1. anti-CdCl2-type cesium oxide, -2.25% (0001) biaxial strain, out-of-plane dimension fixed: revPBE+D3(BJ) (remark: without LO-TO splitting) highest zone-center phonon frequency 302 cm-1
2. AgAlSi₂N₄ [I4̄]: PET-OMAD-S+D3(BJ) (machine-learned potential) (remark: without LO-TO splitting) highest zone-center phonon frequency 885 cm-1
3. AgCuAl₂ [P6̄m2]: PET-MAD-S 1.6 (machine-learned potential) (remark: without LO-TO splitting) highest zone-center phonon frequency 287 cm-1
4. BiAlPAs [P3m1]: PBE+D3(BJ) (remark: without LO-TO splitting) highest zone-center phonon frequency 446 cm-1
5. ZrRuN₂ [R3̄m], +3.6% [0001]/[11̄00] shear strain: PET-OMat-S (machine-learned potential) (remark: without LO-TO splitting) highest zone-center phonon frequency 619 cm-1
6. MgPbSSe [R3m]: SevenNet-0 (machine-learned potential) (remark: without LO-TO splitting) highest zone-center phonon frequency 215 cm-1
7. TiNbRu₂ [P4/mmm]: PBEsol (remark: without LO-TO splitting) highest zone-center phonon frequency 298 cm-1
8. SnSiO₄ [Cmmm], +4.5% [100]/[010] shear strain: PBEsol (remark: without LO-TO splitting) highest zone-center phonon frequency 823 cm-1
9. CdZn₇S₈ [P3m1], +3.6% [0001]/[11̄00] shear strain: PBE (remark: without LO-TO splitting) highest zone-center phonon frequency 330 cm-1
10. BaSrZr₂O₆ [Amm2]: MACE-MPA-0 (machine-learned potential) (remark: without LO-TO splitting) highest zone-center phonon frequency 727 cm-1
11. Pb2SnTi3O9 [P-3m1]: PBEsol (remark: without LO-TO splitting) highest zone-center phonon frequency 786 cm-1
12. tetragonal rutile tin dioxide, biaxially strained by +0.5% in the (001) plane: PBE (remark: without LO-TO splitting) highest zone-center phonon frequency 698 cm-1; vs measured: unstrained SnO2 (P42/mnm): highest zone-centre phonon 781 cm⁻¹ (Raman)
13. ZrSiS [P4/nmm]: MACE-MPA-0 (machine-learned potential) (remark: without LO-TO splitting) highest zone-center phonon frequency 330 cm-1; vs measured: highest zone-centre phonon 347 cm⁻¹ (tetragonal PbFCl-type, single crystal, 300 K, Raman spectroscopy)
14. Hf₂VO₆ [P3̄m1]: PET-OMat-S (machine-learned potential) (remark: without LO-TO splitting) highest zone-center phonon frequency 599 cm-1
15. BeTeO₄ [I4̄]: MACE-MPA-0 (machine-learned potential) (remark: without LO-TO splitting) highest zone-center phonon frequency 789 cm-1
16. chalcopyrite LiInTe2 [I-42d]: PBE (remark: without LO-TO splitting) highest zone-center phonon frequency 310 cm-1
17. InAlAsSb [Pmm2], biaxially strained by +1.5% in the (100) plane: SevenNet-0+D3(BJ) (machine-learned potential) (remark: without LO-TO splitting) highest zone-center phonon frequency 310 cm-1
18. ZrS2 [P-3m1]: PBE+D3(BJ) (remark: without LO-TO splitting) highest zone-center phonon frequency 324 cm-1; vs measured: highest zone-centre phonon 332.7 cm⁻¹ (1T trigonal (phase I), powder, Raman scattering)
19. In₂GeSiO₇ [Cm], +1.5% (100) biaxial strain, out-of-plane dimension fixed: MACE-MPA-0 (machine-learned potential) (remark: without LO-TO splitting) highest zone-center phonon frequency 988 cm-1
20. GeSiO₄ [Cmmm], +3.38% [001]/[100] shear strain: PBE (remark: without LO-TO splitting) highest zone-center phonon frequency 854 cm-1
21. PbHgTe₂ [R3m]: PBE+D3(BJ) (remark: without LO-TO splitting) highest zone-center phonon frequency 140 cm-1
22. Mg3ZnS4 [Pm-3m], -0.75% biaxial strain in the (001) plane: PET-OMAD-S+D3(BJ) (machine-learned potential) (remark: without LO-TO splitting) highest zone-center phonon frequency 351 cm-1
23. MgI₂ (magnesium iodide), sheet: r2SCAN (remark: without LO-TO splitting) highest zone-center phonon frequency 317 cm-1
24. PbZrO3 [P4mm]: PBEsol (remark: without LO-TO splitting) highest zone-center phonon frequency 554 cm-1